formula & observed & functional & volume per atom [A^3/atom] \\
\hline
cubic antiperovskite Ba3SnO & volume = 32.34 Å³/atom (diffraction) & r2SCAN+rVV10 & 32.1 \\